Compound & Symmetry & System & Functional & Remark & Result & measured \\
\hline
InGa6As3Sb4 & R3m & - & r²SCAN & - & mean atomic volume 27.1 Å³ per atom & - \\
NiGeO$_{3}$ & R$\bar{3}$ & in the NiTiO$_{3}$ lattice & r²SCAN & - & total magnetic moment per atom 0.00 Bohr magnetons per atom & - \\
Ag$_{3}$Ga$_{2}$FeSeS$_{5}$ & P1 & - & r²SCAN & - & maximum local spin moment 3.684 Bohr magnetons & - \\
TiO$_{2}$(B) & C2/m & uniaxial strain ∥ [100]: +1%, transverse dimensions constant & r²SCAN & - & average nearest-neighbour interatomic distance 1.860 Å; minimum first-shell distance around O 1.772 Å; distance from O to its farthest first-shell neighbor 2.130 Å & - \\
MgCd & P4/mmm & - & r²SCAN & - & polycrystalline longitudinal elastic wave velocity v$_{l}$ 3.423 km/s; transverse sound velocity v$_{t}$ of the polycrystalline aggregate 1.438 km/s; θ$_{D}$^el 175.7 K & - \\
MnZnF$_{4}$ & C2/c & - & PBEsol & doubtful & harmonic average of the effective mass of holes over crystal directions 3.740 m₀ & - \\
ZnGeAs$_{2}$ & P$\bar{4}$m2 & - & HSE06 & doubtful: it includes the strain energy of another functional's geometry & formation energy from the elements -0.21 eV atom⁻¹ & ZnGeAs2 (I-42d): formation enthalpy -73.2 kJ/mol \\
MoIr$_{3}$ & I4/mmm & - & SevenNet-0 (machine-learned potential) & without LO-TO splitting & highest-frequency Γ mode without LO–TO splitting 133 1/cm & - \\
AgAl$_{3}$In$_{2}$Se$_{8}$ & P$\bar{4}$ & - & r²SCAN & - & strong optical absorption onset E$_{onset}$ at 10 μm⁻¹ 2.920 eV; R(589 nm) 21.73 %; n at 589 nm 2.738; extinction coefficient at 589 nm 0.147; n at 193 nm 2.338; extinction coefficient at 193 nm 1.871 & - \\
Sc5PSe4 & I4/m & +1.6% uniaxial strain along [100] & r²SCAN & - & cell length c 5.417 Å; crystal density 4.647 g cm⁻³; average nearest-neighbour interatomic distance 2.620 Å; minimum first-shell distance around Sc 2.523 Å; distance from Sc to its farthest first-shell neighbor 2.963 Å; average strain perpendicular to the loading direction -0.316 % & - \\
Co3Ni & R-3m & +3% biaxial strain in the (0001) plane & LDA & - & density of states N(E) averaged over approximately E$_{F}$ ± 0.2 eV 1.232 states/eV per atom; mean Fermi speed 2.739 10⁵ m/s; spin polarization near E$_{F}$ -72.65 %; maximum local spin moment 1.600 Bohr magnetons & - \\
Ta$_{2}$IrCo$_{3}$Ni$_{2}$ & Cmmm & - & r²SCAN & - & theoretical band gap 0.00 eV & - \\
NbW$_{2}$Mo$_{4}$ & C2/m & +1.6% strain applied along the [001] axis & r²SCAN & - & unit-cell edge length a 18.18 Å; length of lattice vector b 4.471 Å; cell length c 2.796 Å; crystal density 12.40 g cm⁻³; average nearest-neighbour interatomic distance 2.720 Å; minimum first-shell distance around Mo 2.703 Å & - \\
PtP & R$\bar{3}$m & - & r2SCAN+rVV10 & - & crystal density 11.48 g cm⁻³; average nearest-neighbour interatomic distance 2.363 Å; unit-cell edge length a 3.920 Å; cell length c 14.74 Å; average distance from the P site to its 7 nearest neighbors 2.612 Å & - \\
AgSbTe$_{2}$ & Cmmm & - & HSE06 & - & density of states N(E) averaged over approximately E$_{F}$ ± 0.2 eV 0.242 states/eV per atom; mean Fermi speed 9.248 10⁵ m/s & - \\
C$_{4}$H$_{5}$N$_{3}$Se & P$\bar{1}$ & - & rVV10 & - & lowest Γ-point phonon frequency excluding acoustic modes (imaginary reported as negative) 28.95 1/cm & - \\
KNaMnH$_{6}$ & F$\bar{4}$3m & - & TASK & - & effective mass of electrons 0.71 m₀ & - \\
AuAg & R$\bar{3}$m & - & HSE06 & - & mean atomic volume 17.6 Å³ per atom & - \\
Sr$_{2}$AgTl & P2$_{1}$/m & - & BEEF-vdW & - & formation energy from the elements -0.31 eV atom⁻¹ & - \\
pyrochlore In$_{2}$Si$_{2}$O$_{7}$ & - & (001)-plane biaxial strain: +1% & r²SCAN & - & mean atomic volume 9.7 Å³ per atom & unstrained In2Si2O7 (C2/m): volume 11.89 Å³/atom (300 K, diffraction) \\
Be$_{2}$Zn$_{3}$SSe$_{4}$ & I$\bar{4}$m2 & - & PBEsol & - & lowest Γ-point phonon frequency excluding acoustic modes (imaginary reported as negative) 55.23 1/cm & - \\
CaGa$_{4}$O$_{7}$ & C2/c & - & GFN1-xTB (tight binding) & - & mean atomic volume 13.3 Å³ per atom & volume 13.36 Å³/atom (diffraction) \\
YPtAlGe & Cmcm & in the LaPtAlGe lattice & PBEsol & - & average nearest-neighbour interatomic distance 2.667 Å; average distance from the Y site to its 14 nearest neighbors 3.312 Å & - \\
MgY$_{2}$Zn$_{2}$Cd$_{2}$ & P$\bar{1}$ & P$\bar{1}$ ordering, 43% unlike pairs & PET-OMat-S (machine-learned potential) & - & compression modulus 56 GPa & - \\